First-principles data

1. barium chromate (BaCrO4) (space group #14): r2SCAN meta-GGA V/N 16.2 A^3/atom; vs experiment: BaCrO4 (Pnma): volume 15.38 Å³/atom (diffraction)
2. Pd9Ga2Sb (space group P4/mmm): r2SCAN meta-GGA V/N 15.2 A^3/atom